Computed values

Calculations on Cr3Si-type Nb3Si with SevenNet-l3i5 (machine-learned potential) yield a polycrystalline longitudinal sound velocity of 6.327 km s⁻¹, a polycrystalline transverse sound velocity of 3.333 km s⁻¹ and a θD^el of 432.4 K. In experiments on it, the Debye temperature is 310 K (A15).
With PET-MAD-S 1.6 (machine-learned potential), we obtain for NaMoO3 (Pm-3m) a polycrystalline longitudinal sound velocity of 7.975 km s⁻¹, a polycrystalline transverse sound velocity of 4.412 km s⁻¹ and a θD^el of 647.6 K.
With MACE-MPA-0 (machine-learned potential), we obtain for Ga3Sr (Pm-3m) a polycrystalline longitudinal sound velocity of 3.522 km s⁻¹, a polycrystalline transverse sound velocity of 2.091 km s⁻¹ and a θD^el of 240.7 K.
With MACE-MPA-0 (machine-learned potential), we obtain for cubic Pt3Al a polycrystalline longitudinal sound velocity of 4.551 km s⁻¹, a polycrystalline transverse sound velocity of 2.265 km s⁻¹ and a θD^el of 306.2 K.
With PET-OMat-S (machine-learned potential), we obtain for WRb2Br6 (Fm-3m) a polycrystalline longitudinal sound velocity of 1.835 km s⁻¹, a polycrystalline transverse sound velocity of 0.994 km s⁻¹ and a θD^el of 100.8 K.
With MACE-MPA-0 (machine-learned potential), we obtain for Rh (Fm-3m) a polycrystalline longitudinal sound velocity of 6.412 km s⁻¹, a polycrystalline transverse sound velocity of 3.515 km s⁻¹ and a θD^el of 482.4 K. Experimentally, Rh (Fm-3m) has a longitudinal speed of sound of 6194 m/s (fcc), a transverse speed of sound of 3470 m/s and a Debye temperature of 480 K (low-temperature value).
Calculations on HgFeAl4S8 (F-43m) with MACE-MPA-0 (machine-learned potential) yield a polycrystalline longitudinal sound velocity of 5.768 km s⁻¹, a polycrystalline transverse sound velocity of 2.928 km s⁻¹ and a θD^el of 365.9 K.
With PBE, we obtain for β-tin Ge (I41/amd) a polycrystalline longitudinal sound velocity of 4.322 km s⁻¹, a polycrystalline transverse sound velocity of 2.385 km s⁻¹ and a θD^el of 295.1 K. In the lab, Ge (Fd-3m) shows a longitudinal speed of sound of 5.5 km/s (single crystal). In the lab, Ge (cubic, Fd-3m) shows a transverse speed of sound of 3.207 km/s (0 K). In the lab, Ge (diamond, Fd-3m) shows a Debye temperature of 360 K (mean value).
With PET-OMat-S (machine-learned potential), we obtain for TlMo3N (Pm-3m) a polycrystalline longitudinal sound velocity of 5.623 km s⁻¹, a polycrystalline transverse sound velocity of 3.017 km s⁻¹ and a θD^el of 408.9 K.
Calculations on cubic HfO2 (Fm-3m) with MACE-MPA-0+D3(BJ) (machine-learned potential) yield a polycrystalline longitudinal sound velocity of 6.185 km s⁻¹, a polycrystalline transverse sound velocity of 3.287 km s⁻¹ and a θD^el of 495.9 K. In experiments on HfO2 (P21/c), the Debye temperature is 484 K (polycrystal, from elastic constants, from sonic-resonance elastic moduli).
With SevenNet-0 (machine-learned potential), we obtain for Pb2K (Fd-3m) a polycrystalline longitudinal sound velocity of 2.201 km s⁻¹, a polycrystalline transverse sound velocity of 1.130 km s⁻¹ and a θD^el of 113.0 K.
Calculations on In3SbAs2 (P3m1) with PBEsol (remark: doubtful: the k-mesh, or the interpolation on it, may be too coarse) yield a polycrystalline longitudinal sound velocity of 3.724 km s⁻¹, a polycrystalline transverse sound velocity of 1.926 km s⁻¹ and a θD^el of 205.8 K.
Calculations on Lu4As3P (Pm-3m) with PET-MAD-S 1.6 (machine-learned potential) yield a polycrystalline longitudinal sound velocity of 4.532 km s⁻¹, a polycrystalline transverse sound velocity of 2.805 km s⁻¹ and a θD^el of 327.3 K.
Calculations on TiC (Fm-3m) (at the lattice parameters of VC) with PET-MAD-S 1.6 (machine-learned potential) yield a polycrystalline longitudinal sound velocity of 11.13 km s⁻¹, a polycrystalline transverse sound velocity of 6.502 km s⁻¹ and a θD^el of 1036 K. In the lab, unstrained TiC (Fm-3m) shows a longitudinal speed of sound of 10.09 km/s (ceramic, 96% dense, pulse-echo ultrasonic), a transverse speed of sound of 6.1 km/s (ceramic, 96% dense, pulse-echo ultrasonic) and a Debye temperature of 935 K (300 K).
Calculations on rock salt ZrC (Fm-3m) with MACE-MPA-0 (machine-learned potential) yield a polycrystalline longitudinal sound velocity of 9.022 km s⁻¹, a polycrystalline transverse sound velocity of 5.383 km s⁻¹ and a θD^el of 750.2 K. In experiments on it, the longitudinal speed of sound is 8.24 km/s (298 K) and the Debye temperature is 649 K (calorimetric, per gram-atom of alloy, low-temperature heat capacity).
Calculations on PtMo3 (Pm-3m) with MACE-MPA-0 (machine-learned potential) yield a polycrystalline longitudinal sound velocity of 5.471 km s⁻¹, a polycrystalline transverse sound velocity of 2.505 km s⁻¹ and a θD^el of 335.9 K.
Calculations on zinc-blende GaSb (F-43m) (on the lattice of GaBi) with PBEsol yield a polycrystalline longitudinal sound velocity of 3.625 km s⁻¹, a polycrystalline transverse sound velocity of 2.318 km s⁻¹ and a θD^el of 239.6 K. When unstrained GaSb (F-43m) is measured, the longitudinal speed of sound is 4.26 km/s (298 K) and the transverse speed of sound is 2.52 km/s. When unstrained GaSb (zincblende, F-43m) is measured, the Debye temperature is 274 K (200 K, calorimetric).
With PBE, we obtain for SnS (Fm-3m) (at the lattice parameters of SnSe) a polycrystalline longitudinal sound velocity of 3.842 km s⁻¹, a polycrystalline transverse sound velocity of 2.354 km s⁻¹ and a θD^el of 255.7 K. Experimentally, unstrained SnS (Pnma) has a longitudinal speed of sound of 3715 m/s, or 3.715 km/s (ultrasonic pulse echo) and a transverse speed of sound of 1701 m/s (ultrasonic pulse echo). Experimentally, unstrained SnS (phase not stated) has a Debye temperature of 270 K (80 K).
With PBEsol, we obtain for rock-salt InN (Fm-3m) a polycrystalline longitudinal sound velocity of 6.140 km s⁻¹, a polycrystalline transverse sound velocity of 3.516 km s⁻¹, a θD^el of 501.1 K and a density of states N(E) averaged over approximately EF ± 0.2 eV of 0.009 states/eV per atom. In experiments on InN (P63mc), the Debye temperature is 660 K (calorimetric, fit over narrow temperature range, heat capacity Debye fit).
With MACE-MPA-0 (machine-learned potential), we obtain for TiSiO4 (F-43m) a polycrystalline longitudinal sound velocity of 8.711 km s⁻¹, a polycrystalline transverse sound velocity of 3.796 km s⁻¹ and a θD^el of 463.5 K.
With SevenNet-l3i5 (machine-learned potential), we obtain for CoPtSi (F-43m) a polycrystalline longitudinal sound velocity of 4.640 km s⁻¹, a polycrystalline transverse sound velocity of 1.816 km s⁻¹ and a θD^el of 253.9 K.
Calculations on SrCa3 (Pm-3m) with optB88-vdW yield a polycrystalline longitudinal sound velocity of 3.576 km s⁻¹, a polycrystalline transverse sound velocity of 1.899 km s⁻¹ and a θD^el of 178.2 K.
Calculations on Hf5SnN8 (F-43m) with PET-OMat-S (machine-learned potential) yield a polycrystalline longitudinal sound velocity of 5.596 km s⁻¹, a polycrystalline transverse sound velocity of 2.930 km s⁻¹ and a θD^el of 411.2 K.
Calculations on PbTlLi2 (Fm-3m) with r2SCAN yield a polycrystalline longitudinal sound velocity of 2.437 km s⁻¹, a polycrystalline transverse sound velocity of 1.191 km s⁻¹ and a θD^el of 143.5 K.
Calculations on fcc Cu with GFN1-xTB (tight binding) yield a polycrystalline longitudinal sound velocity of 3.564 km s⁻¹, a polycrystalline transverse sound velocity of 1.530 km s⁻¹ and a θD^el of 213.7 K. Measurements on it find a longitudinal speed of sound of 4759 m/s, or 4.759 km/s (293 K), a transverse speed of sound of 2300 m/s (fcc) and a Debye temperature of 320 K (approximate, rounded value).
Calculations on TaRu3 (Pm-3m) with PET-MAD-S 1.6 (machine-learned potential) yield a polycrystalline longitudinal sound velocity of 5.000 km s⁻¹, a polycrystalline transverse sound velocity of 2.419 km s⁻¹ and a θD^el of 331.4 K.
With rigid-ion Morse (force field), we obtain for cubic BaZrO3 (Pm-3m) (started as Pm-3m) a polycrystalline longitudinal sound velocity of 7.170 km s⁻¹, a polycrystalline transverse sound velocity of 4.096 km s⁻¹ and a θD^el of 552.2 K. As measured, BaZrO3 (Pm-3m) has a Debye temperature of 544 K (from elastic constants, ultrasonic pulse echo).
Calculations on PdTe2 (Pa-3) with LDA yield a polycrystalline longitudinal sound velocity of 4.130 km s⁻¹, a polycrystalline transverse sound velocity of 1.972 km s⁻¹ and a θD^el of 230.6 K. Measurements on PdTe2 (layered transition metal dichalcogenide, P-3m1) find a Debye temperature of 212 K (single crystal, calorimetric, relaxation calorimetry).
Calculations on Cd3Pd (Pm-3m) with CHGNet 0.3.0 (machine-learned potential) yield a polycrystalline longitudinal sound velocity of 3.224 km s⁻¹, a polycrystalline transverse sound velocity of 1.084 km s⁻¹ and a θD^el of 136.9 K.
With PET-OMat-S (machine-learned potential), we obtain for RhMn (Pm-3m) a polycrystalline longitudinal sound velocity of 5.238 km s⁻¹, a polycrystalline transverse sound velocity of 3.007 km s⁻¹ and a θD^el of 413.5 K.
With PBEsol, we obtain for Pd (Fm-3m) a polycrystalline longitudinal sound velocity of 4.800 km s⁻¹, a polycrystalline transverse sound velocity of 2.121 km s⁻¹ and a θD^el of 291.5 K. Experiment gives it a longitudinal speed of sound of 4372 m/s (polycrystal, 293 K), a transverse speed of sound of 1.958 km/s (298 K, quasi-isotropic) and a Debye temperature of 275 K (fcc, 298 K, calorimetric).
Calculations on HgKCl3 (Pm-3m) with PBE yield a polycrystalline longitudinal sound velocity of 3.288 km s⁻¹, a polycrystalline transverse sound velocity of 1.524 km s⁻¹ and a θD^el of 163.7 K.